DFT results

With HSE12s, we obtain for an atomically thin sheet of NiTa2S6 [C2/m] (2 layers) an ionization energy of 6.05 eV.

With SevenNet-l3i5+D3(BJ) (machine-learned potential), we obtain for Sr5Au2O8 [I4/mmm] a formation enthalpy of -2.07 eV per atom.

With HSE06 hybrid DFT, we obtain for the (11-20) surface of Rh2NiAl4 [R-3m] (10.3 Å film) a calculated band gap of 0.00 eV.

With r2SCAN meta-GGA, we obtain for the (100) surface of BaPdGeSi2 [I4mm] (4.4 Å film) a surface energy per unit area of 0.80 J/m^2.

With r2SCAN meta-GGA, we obtain for a neutral vacancy on the titanium sublattice (next to 4 O) in Ti8CO4 [P-4m2] (26-atom cell) a DOS near EF (about ±0.4 eV) of 0.632 states/eV per atom.

Calculations on ordered Zr0.5Ti0.5Se2 [P2/m] with r2SCAN+D3(BJ) yield a V/N of 23.7 Å^3/atom. When it is measured, the volume is 23.13 Å³/atom (diffraction).

With HISS, we obtain for a (11-20) slab of CoAs2O6 [P-31m] (9.6 Å film) (remark: not the ground state) an electron affinity of 4.60 eV.

With GGA-PBEsol, we obtain for a (11-20) slab of A-gadolinium oxide (3.7 Å film) a magnetic moment of 2.80 μB per atom.

With GGA-PBEsol, we obtain for Ti6O11Cl [Cm] (close pair) (remark: doubtful: the cell, or its vacuum, may be too small for this result) a pair binding energy (negative = bound) of 0.536 eV.

Calculations on a (101) slab of SrGa6 [P4/nbm] (11.9 Å film) with GGA-PBEsol yield a mean nearest-neighbour distance of 2.671 Å, a separation of the film's two opposite outermost atomic planes of 10.79 Å and a smallest interatomic separation of 2.453 Å.

Calculations on ZnHfN2 [P3m1] with vdW-DF2 (remark: doubtful: it includes the strain energy of another functional's geometry) yield a formation enthalpy of -1.23 eV per atom.

With BEEF-vdW, we obtain for CaPd6In6 [C2/m] a DOS near EF (about ±0.4 eV) of 0.473 states/eV per atom.

With TM, we obtain for a neutral vacancy on the tellurium sublattice in a sheet of ZrTeS4 (36-atom cell) an ionization energy of 6.39 eV.

With HSE12s, we obtain for IrGeSe [P2_1] (remark: doubtful) a reciprocal of the direction-averaged inverse hole effective mass of 0.491 m_0.

With EAM (force field), we obtain for the (11-20) surface of Fe2Co3Ni2 [R3m] (3.7 Å film) a surface energy per unit area of 2.09 J/m^2.

Calculations on Ti8Al5Ga [Immm] with SevenNet-0 (machine-learned potential) yield a polycrystalline transverse sound velocity of 2.962 km/s and a ΘD (elastic) of 388.7 K.

Calculations on a (010) slab of SnGe2Te6 [C2/c] (12.3 Å film) with r2SCAN meta-GGA yield a mean nearest-neighbour distance of 2.670 Å, a separation of the film's two opposite outermost atomic planes of 11.60 Å and a smallest interatomic separation of 2.583 Å.

With optPBE-vdW, we obtain for an atomically thin sheet of TiSn2Pt2Se10 [C2/m] (2 layers) an electron affinity of 5.56 eV.

With optB88-vdW, we obtain for a (11-20) slab of BaPdInGa [R3m] (4.5 Å film) a WF of 3.05 eV.

With r2SCAN meta-GGA, we obtain for the (10-11) surface of PtAg2 [P-3m1] (6.9 Å film) a DOS near EF (about ±0.2 eV) of 0.435 states/eV per atom.

Calculations on a (110) slab of rocksalt scandium monoselenide [Fm-3m] (15.3 Å film) with BEEF-vdW yield a WF of 3.41 eV.

With optPBE-vdW, we obtain for CoNiB2 [Pmc2_1] a V/N of 8.0 Å^3/atom.

Calculations on the (110) surface of MgTm [Pm-3m] (5.4 Å film) with rev-vdW-DF2+U yield a DOS near EF (about ±0.2 eV) of 0.782 states/eV per atom, a spin polarisation near the Fermi level of -8.73 % and a maximum local spin moment of 1.024 μB.

With GGA-PBEsol, we obtain for Sc5Co2 [C2/c] a formation enthalpy of -0.25 eV per atom.